{"compound": "Cl6InSeTl", "space_group": "No. 82", "system": "-2.4% uniaxial strain along [001]", "method": "DD-RSH-CAM", "calculated band gap [eV]": 3.44}
{"compound": "RbBrF6 (rubidium hexafluoridobromate(V))", "space_group": "No. 166", "system": "on the lattice of KBrF6", "method": "DD-RSH-CAM", "calculated minimum direct band gap [eV]": 7.928}
{"compound": "Mg3PCl3", "space_group": "Pm", "method": "RS-DDH", "calculated band gap [eV]": 4.00}
{"compound": "Cu3Rh", "space_group": "No. 194", "method": "MACE-MPA-0 (machine-learned potential)", "mean atomic volume [Å^3/atom]": 12.6}
{"compound": "Se", "space_group": "C2/m", "system": "at 4 GPa", "method": "DFT (LDA)", "remark": "doubtful", "mean atomic volume [Å^3/atom]": 20.8, "experiment": "Se (P21/c) at ambient pressure: volume = 30.28 Å³/atom (diffraction)"}
{"compound": "Ni3SnN", "space_group": "Pm-3m", "method": "DFT-HSE06", "remark": "doubtful: the k-mesh, or the interpolation on it, may be too coarse", "electronic DOS in a window of about ±0.2 eV centered on the Fermi energy [states/eV per atom]": 0.431}
{"compound": "Al7Rh", "space_group": "No. 123", "method": "DFT (LDA)", "electronic DOS in a window of about ±0.2 eV centered on the Fermi energy [states/eV per atom]": 0.330}
{"compound": "ordered Ga0.4Al0.6P0.6As0.4", "space_group": "No. 160", "system": "-1% biaxial strain in the (0001) plane", "method": "DFT-PBEsol", "remark": "without LO-TO splitting", "highest Γ-point phonon frequency [1/cm]": 450}
{"compound": "AgAuInPt", "space_group": "No. 131", "method": "SevenNet-0 (machine-learned potential)", "c44 [GPa]": 20.25, "Poisson's ratio νH in the Hill approximation": 0.439, "longitudinal acoustic velocity (polycrystalline average) [km/s]": 3.349, "transverse acoustic velocity vT in polycrystalline form [km/s]": 1.108, "Debye temperature derived from elastic moduli [K]": 143.5}
{"compound": "Na2Se3Ti", "space_group": "No. 44", "system": "on the lattice of Ag2TiSe3", "method": "DFT-HSE06", "calculated minimum direct band gap [eV]": 2.792}
{"compound": "AsBaFe2P", "space_group": "No. 107", "method": "DFT-PBEsol", "electronic DOS in a window of about ±0.2 eV centered on the Fermi energy [states/eV per atom]": 0.579, "VRH shear modulus G [GPa]": 54.45, "Young's modulus (Voigt–Reuss–Hill average) [GPa]": 136.6, "c11 [GPa]": 184.1, "c12 [GPa]": 61.30, "c13 [GPa]": 65.97}
{"compound": "NiSe2 (nickel diselenide)", "space_group": "No. 164", "method": "r²SCAN+rVV10", "lattice constant a [Å]": 3.544, "unit-cell parameter c [Å]": 4.971, "mass density [g/cm3]": 6.652, "mean distance to the closest neighbouring atom [Å]": 2.383, "experiment": "NiSe2 (Pa-3): density = 6.7948 g/cm³ (300 K)"}
{"compound": "AgAuNi2", "space_group": "No. 225", "method": "DFT-PBEsol", "bulk modulus B [GPa]": 177}
{"compound": "BiInO8Ta2", "space_group": "No. 2", "system": "-0.8% biaxial strain in the (001) plane", "method": "DFT-HSE06", "calculated band gap [eV]": 4.50}
{"compound": "MoRh2Zn", "space_group": "No. 139", "method": "DFT-PBEsol", "mean atomic volume [Å^3/atom]": 13.8}
{"compound": "AlHPRb", "space_group": "No. 186", "method": "DFT-r2SCAN", "lowest zone-center optical phonon frequency (negative if imaginary) [1/cm]": 63.37}